Calculations on KLiH₂Te₂ (Pm) (under uniaxial strain of +1.6% in the [001] direction, other dimensions fixed) with PW91 yield a calculated VBM–CBM gap of 2.31 eV.
With PBEsol, we obtain for 4H-SiC (P63mc) (started as P63mc) a relative energy E_rel (reference: C2 structure) of -666.2 meV/atom.
With PET-OMat-S+D3(BJ) (machine-learned potential), we obtain for LaBiFe2O6 (R3) (-4.5% biaxial strain in the (11-20) plane, other dimensions held) a strain energy of 38.17 meV/atom and a mean biaxial stress (tension positive) of -6.227 GPa.
With EAM (force field), we obtain for Ti₂CoCu (P4/mmm) an average volume per atom of 14.4 Å³/atom.
With LDA, we obtain for FeCoPtNi (Pmmm) (under uniaxial strain of +2% in the [010] direction, other dimensions fixed) (remark: doubtful) a mean magnitude of the group velocity on the Fermi surface of 3.371 10⁵ m/s.
Calculations on Sr₂MgWSe₆ (I4/m) with PET-OMAD-S (machine-learned potential) yield an average volume per atom of 24.6 Å³/atom.
Experimentally, unstrained Ni3Fe (Pm-3m) has a volume of 11.14 Å³/atom (diffraction). With PBEsol, we obtain for L12 Ni₃Fe (Pm3̄m) (ε_biax = +1.6% in the (110) plane) an average volume per atom of 10.8 Å³/atom.
With PBE, we obtain for Cu₂Mn₂AsSb (P2₁/m) (-3% strain applied along the [100] axis) an a of 6.212 angstrom, a b-axis lattice constant of 3.943 angstrom, a c-axis lattice parameter of 7.835 angstrom, a crystal density of 7.505 g/cm3, a mean nearest-neighbour distance of 2.540 angstrom and a minimum first-shell coordination distance d_min of Sb of 2.649 angstrom.